{"compound": "Ti3N4", "space_group": "P6_3/m", "method": "r²SCAN", "average volume per atom [A^3/atom]": 11.9}
{"compound": "AcAlO3", "space_group": "Pnma", "method": "r²SCAN", "average volume per atom [A^3/atom]": 15.2}
{"compound": "AlAsO4", "space_group": "I4_1md", "experiment": "AlAsO4 (P3121): volume = 13.61 Å³/atom (173 K, diffraction)", "method": "r²SCAN", "average volume per atom [A^3/atom]": 9.0}
{"compound": "NaCl-type YS", "experiment": "volume = 20.65 Å³/atom (diffraction)", "method": "GGA-PBE", "average volume per atom [A^3/atom]": 21.1}
{"compound": "CaAuSi", "space_group": "P-6m2", "system": "no spin", "method": "r²SCAN", "average volume per atom [A^3/atom]": 21.8}
{"compound": "TlCaCl3", "space_group": "Pnma", "method": "r2SCAN+rVV10", "average volume per atom [A^3/atom]": 28.4}
{"compound": "Mg2NbN3", "space_group": "Immm", "method": "r²SCAN", "average volume per atom [A^3/atom]": 10.3}
{"compound": "CsIr2Sb2", "space_group": "I4/mmm", "method": "r2SCAN+rVV10", "average volume per atom [A^3/atom]": 27.3}
{"compound": "TlLuO2Cl2", "space_group": "P2_1/m", "method": "r2SCAN+rVV10", "average volume per atom [A^3/atom]": 20.7}
{"compound": "Sc2NCl2", "space_group": "R-3m", "method": "rev-vdW-DF2", "average volume per atom [A^3/atom]": 17.0}
{"compound": "HgZn2F6", "space_group": "Pnma", "method": "r2SCAN+rVV10", "average volume per atom [A^3/atom]": 12.4}
{"compound": "CaSn2N2", "space_group": "P-3m1", "method": "r2SCAN+rVV10", "average volume per atom [A^3/atom]": 17.7}
{"compound": "Ga2AlAsSe3", "space_group": "Cm", "method": "r2SCAN+rVV10", "average volume per atom [A^3/atom]": 24.1}
{"compound": "Rb2Sn2O3", "space_group": "R-3m", "experiment": "volume = 23.07 Å³/atom (diffraction)", "method": "r²SCAN", "average volume per atom [A^3/atom]": 23.3}
{"compound": "KCu4Te3", "space_group": "P4/mmm", "method": "r2SCAN+rVV10", "average volume per atom [A^3/atom]": 22.6}
{"compound": "Zr2Ni", "space_group": "I4/mmm", "experiment": "Zr2Ni (I4/mcm): volume = 18.32 Å³/atom (diffraction)", "method": "r²SCAN", "average volume per atom [A^3/atom]": 18.5}